Calculated properties

compound; space group; system; method; remark; result; measured
Tl2TeBr6; P4/mnc; -; optB86b-vdW; -; formation energy -0.62 eV per atom; -
rhombohedral TiF3; -; -; PBE0; -; formation energy -3.68 eV per atom; formation enthalpy = -335.2 kcal/mol (298 K)
pyrite-type MnS2; -; -; B3LYP; -; calculated least direct gap 2.86 eV; -
iridium antimonide IrSb3; Im-3; -; HSE06+D3; -; calculated least direct gap 0.93 eV; -
cubic Hf3N4; -; -; DFT (r2SCAN); -; "isotropic shear modulus 127 GPa; isotropic Young's modulus 321 GPa; isotropic Poisson's ratio 0.266; elastic constant C11 424 GPa; elastic constant C12 131 GPa; elastic constant C13 131 GPa"; -
ferberite (FeWO4); P2/c; -; DFT (r2SCAN); -; cohesive energy 6.03 eV per atom; -
fergusonite SmNbO4; -; structure relaxed with r2SCAN+rVV10; DFT (r2SCAN); of the electrons alone, at long wavelengths; "refractive index 2.12; birefringence 0.111"; -
A15 Cr3Ir; -; -; DFT (r2SCAN); -; volume 13.1 Å³ per atom; volume = 12.85 Å³/atom (diffraction)
rubidium iron molybdenum oxide RbFeMo2O8; P-3m1; -; DFT (r2SCAN); -; spin moment of Fe 3.94 μB; RbFeMo2O8 (P-3): ordered moment = 3.9 μB (for Fe, 2 K, neutron diffraction)
cubic BaF2; -; -; SCAN; -; volume 19.7 Å³ per atom; volume = 19.86 Å³/atom (diffraction)
O'3-NaNiO2; C2/m; -; rVV10; -; "isotropic shear modulus 67.0 GPa; isotropic Young's modulus 169 GPa; isotropic Poisson's ratio 0.259; elastic constant C11 173 GPa; elastic constant C12 89.6 GPa; elastic constant C13 59.8 GPa"; -
rock-salt HfN; Fm-3m; -; DFT (PBEsol); -; lattice constant a 4.501 Å; a = 4.53 Å (cF8, powder, made by milling Hf in nitrogen)
cubic GaV4S8; -; -; LAK; -; lattice constant a 9.832 Å; a = 9.665 Å (295 K, synchrotron powder X-ray diffraction)
AlB2-type MgB2; P6/mmm; -; revPBE; without LO-TO splitting; highest zone-center phonon 679 cm⁻¹; -
lithium oxide Li2O; Fm-3m; -; r²SCAN+D4; -; formation energy -2.01 eV per atom; formation enthalpy = -142.4 kcal/mol (fluorite type, 298 K)
Tl4PbTe3; I4/mcm; -; MS2; -; calculated band gap 0.00 eV; band gap = 0.19 eV (tetragonal, single crystal, ellipsometry / UV-vis diffuse reflectance)
livingstonite HgSb4S8; -; -; RPBE; it relaxed far from the starting structure; static dielectric constant 5.7; static permittivity = 105 (livingstonite, along c, 295 K, at 10 GHz)
orthorhombic CaGeO3 perovskite; -; -; rVV10; -; "isotropic shear modulus 95.7 GPa; isotropic Young's modulus 240 GPa; isotropic Poisson's ratio 0.252; elastic constant C11 275 GPa; elastic constant C12 102 GPa; elastic constant C13 96.8 GPa"; shear modulus = 109 GPa (perovskite, isotropic aggregate)
413 MAX phase AlTi4N3; -; -; PET-OMat, harmonic, on a structure that the potential relaxed and DFT didn't; without LO-TO splitting; highest zone-center phonon 573 cm⁻¹; highest zone-centre phonon = 596 cm⁻¹ (highest Raman-active mode, E1g, Raman spectroscopy)
Tm2S3; Ia-3; -; OFR2; -; volume 23.8 Å³ per atom; volume = 24.35 Å³/atom (diffraction)
beryllium carbide Be2C; Fm-3m; -; SCAN; -; volume 6.7 Å³ per atom; volume = 6.77 Å³/atom (diffraction)
monoclinic Cu2SnS3; -; -; BLYP; -; "lattice constant a 6.865 Å; lattice constant b 11.895 Å; lattice constant c 6.898 Å; cell angle β 109.71 degrees"; a = 6.653, b = 11.537, c = 6.665 Å (single crystal, single-crystal X-ray diffraction, on the paper's own axes)
FeSiO3; Pbca; -; DFT (PBEsol); it relaxed far from the starting structure; formation energy -2.04 eV per atom; formation enthalpy = -1194.4 kJ/mol (ferrosilite, 298.15 K)
spinel Co3O4; -; -; r²SCAN+D4; with HSE06's ε∞; highest phonon at Γ with LO-TO splitting 715 cm⁻¹; -
gallium antimonide GaSb; -; -; OFR2; -; "elastic constant C33 94.1 GPa; elastic constant C44 42.4 GPa; elastic constant C66 42.4 GPa"; C44 = 43.22 GPa (single crystal, 300 K)
GdFe3(BO3)4; R32; -; B3LYP; -; "spin moment of Gd 6.90 μB; spin moment of Fe 4.03 μB"; -
inverse spinel NiFe2O4; Imma; -; PBEsol+U, on the crystal relaxed again in that, with a U of 3.5 eV on Fe and 6.2 eV on Ni; the highest of several in any direction; LO phonon at Γ 675 cm⁻¹; -
AlB2-type CrB2; P6/mmm; -; r²SCAN+D4; in its own antiferromagnetic order; magnetic moment 0.00 μB per atom; -
rock-salt SrO; -; -; r²SCAN+D4; -; calculated least direct gap 3.87 eV; smallest direct gap = 5.79 eV (NaCl structure, 2 K, at X)
NaSc(SeO3)2; Pnma; -; DFT (PBE); -; "lattice constant a 13.023 Å; lattice constant b 5.564 Å; lattice constant c 8.333 Å"; a = 12.807, b = 5.465, c = 8.141 Å (298 K, diffraction, on the paper's own axes)
BIBO (BiB3O6); -; -; RPBE, Reuss's bound, as under hydrostatic pressure; it relaxed far from the starting structure; bulk modulus 30 GPa; bulk modulus = 38 GPa (high-pressure powder XRD)
chalcopyrite CdSnP2; I-42d; -; r²SCAN0; -; static dielectric constant 11.5; static permittivity = 11.8 (chalcopyrite, 300 K, unpolarized, infrared)